Q: What does GFN1-xTB (tight binding) give for NbSSe in P-6m2?
A: The atomic volume is 16.6 Å3/atom.

Experiment gives unstrained SiC (27-layer polytype, R3m) a volume of 10.34 Å³/atom (diffraction).
Task: estimate the PBE result for 27R-silicon carbide in R3m (-0.75% uniaxial strain along [1-100]).
Answer: atomic volume 10.4 Å3/atom

Q: What does MACE-MPA-0 (machine-learned potential) give for Cd5ZnS6 in R3 (-3% biaxial strain in the (0001) plane)?
A: The atomic volume is 24.2 Å3/atom.

Task: estimate the PBE result for IrIn6Si2O8 in Fm-3m (-1.2% biaxial strain in the (001) plane).
Answer: atomic volume 15.2 Å3/atom

Q: What does MACE-MPA-0 (machine-learned potential) give for delafossite PdCoO2 in R-3m?
A: The atomic volume is 11.0 Å3/atom.

Task: estimate the PET-OMAD-S (machine-learned potential) result for WCrSi4 in Cmmm (-0.8% biaxial strain in the (001) plane).
Answer: atomic volume 12.4 Å3/atom

Q: What does PBE give for SnGeO4 in P2/c (+1% biaxial strain in the (001) plane)?
A: The atomic volume is 11.0 Å3/atom.

Task: estimate the RPBE result for WPt3 in I4/mmm (-2.25% biaxial strain in the (001) plane).
Answer: atomic volume 15.4 Å3/atom

Q: What does PET-MAD-S 1.6 (machine-learned potential) give for GeSi3O8 in C2/m (+1% biaxial strain in the (010) plane)?
A: The atomic volume is 8.3 Å3/atom.

Task: estimate the LDA result for PtSiCSn in R3m (at 4 GPa).
Answer: atomic volume 14.4 Å3/atom

Task: estimate the rVV10 result for WMoS3Se in P3m1.
Answer: atomic volume 19.2 Å3/atom

Q: What does PET-OMAD-S+D3(BJ) (machine-learned potential) give for HfF2I2 in Cmmm (at 1 GPa)?
A: The atomic volume is 28.4 Å3/atom.

Q: What does rev-vdW-DF2 give for B4N3As in P-6m2?
A: The atomic volume is 11.4 Å3/atom.

Measurements on YNbO4 (C2/c) find a volume of 12.36 Å³/atom (diffraction).
Q: What does SevenNet-0 (machine-learned potential) give for fergusonite YNbO4 in C2/c?
A: The atomic volume is 12.8 Å3/atom.

When SiO2 (P6222) is measured, the volume is 13.23 Å³/atom (diffraction).
Q: What does Vashishta (force field) give for silicon dioxide in P6_222?
A: The atomic volume is 13.3 Å3/atom.

Q: What does PET-OMat-S (machine-learned potential) give for GaAlNP in P3m1?
A: The atomic volume is 15.4 Å3/atom.

Task: estimate the CHGNet 0.3.0+D3(BJ) (machine-learned potential) result for Cs2Ni2Cl3I3 in Cm (-1% uniaxial strain along [001]).
Answer: atomic volume 31.4 Å3/atom

Task: estimate the PET-OMAD-S (machine-learned potential) result for Nb2Si3C5 in R3m.
Answer: atomic volume 11.8 Å3/atom

In experiments on CaMg2As2 (P-3m1), the volume is 23.26 Å³/atom (diffraction).
Task: estimate the r2SCAN result for CaMg2As2 in P-3m1.
Answer: atomic volume 23.3 Å3/atom

Task: estimate the MACE-MPA-0 (machine-learned potential) result for SiGe in R3m (-2% biaxial strain in the (11-20) plane).
Answer: atomic volume 21.2 Å3/atom

Task: estimate the PBE result for Pt2Pd2GeSi3 in Pm.
Answer: atomic volume 15.6 Å3/atom

Q: What does optB88-vdW give for Pt2NCl in P-4m2?
A: The atomic volume is 15.9 Å3/atom.

Task: estimate the PBEsol result for GaAl2P3 in P3m1.
Answer: atomic volume 20.3 Å3/atom

Q: What does PBEsol give for Ba2WReO6 in Fm-3m?
A: The atomic volume is 13.0 Å3/atom.

Experiment gives InSb (F-43m) a volume of 33.98 Å³/atom (diffraction).
Q: What does revTPSS give for NaCl-type indium(III) antimonide?
A: The atomic volume is 27.5 Å3/atom.

Task: estimate the PET-OMat-S (machine-learned potential) result for SnGe3Se4 in C2/m (-1% biaxial strain in the (001) plane).
Answer: atomic volume 23.8 Å3/atom

Task: estimate the MACE-MPA-0 (machine-learned potential) result for cubic Laves phase SrIr2 (-1% biaxial strain in the (001) plane).
Answer: atomic volume 19.2 Å3/atom

Task: estimate the LDA result for AlB5N6 in Cm (+0.8% biaxial strain in the (001) plane).
Answer: atomic volume 6.6 Å3/atom

Q: What does LDA give for PbZnBiI in P-6m2?
A: The atomic volume is 31.4 Å3/atom.

Q: What does PET-MAD-S 1.6 (machine-learned potential) give for Hf2Ta3C5 in R-3m (at 4.5 GPa)?
A: The atomic volume is 11.4 Å3/atom.

Q: What does BLYP give for La2NiZnS6 in R-3 (at 4 GPa)?
A: The atomic volume is 20.6 Å3/atom.

Task: estimate the PET-OMat-S (machine-learned potential) result for Ge2SSe in Pmm2.
Answer: atomic volume 22.5 Å3/atom